Computed values

* α-PbO2-type SnO₂ in Pbcn: first-order quasi-harmonic phonons in HSE06 (with r2SCAN's k-mesh correction) HSE06 equilibrium volume at room temperature with phonon contributions 11.88 Å³/atom, fraction of the positive contribution to thermal expansion canceled by modes with negative Grüneisen parameters at room temperature (HSE06) 4 % [experimental value: SnO2 (P42/mnm): volume 11.91 Å³/atom (diffraction)]
* ZnBeSe₂ in I-42d: first-order quasi-harmonic phonons in HSE06 (with r2SCAN's k-mesh correction) HSE06 equilibrium volume at room temperature with phonon contributions 20.07 Å³/atom, fraction of the positive contribution to thermal expansion canceled by modes with negative Grüneisen parameters at room temperature (HSE06) 5 %
* YNiGe in Pnma: first-order quasi-harmonic phonons in HSE06 (with r2SCAN's k-mesh correction) HSE06 equilibrium volume at room temperature with phonon contributions 17.82 Å³/atom, fraction of the positive contribution to thermal expansion canceled by modes with negative Grüneisen parameters at room temperature (HSE06) 0.00 %
* rock-salt HfC in Fm-3m: first-order quasi-harmonic phonons in HSE06 (with r2SCAN's k-mesh correction) HSE06 equilibrium volume at room temperature with phonon contributions 12.59 Å³/atom, fraction of the positive contribution to thermal expansion canceled by modes with negative Grüneisen parameters at room temperature (HSE06) 0.00 %
* AlSiCN in P3m1: first-order quasi-harmonic phonons in HSE06 (with r2SCAN's k-mesh correction) HSE06 equilibrium volume at room temperature with phonon contributions 10.44 Å³/atom, fraction of the positive contribution to thermal expansion canceled by modes with negative Grüneisen parameters at room temperature (HSE06) 0.00 %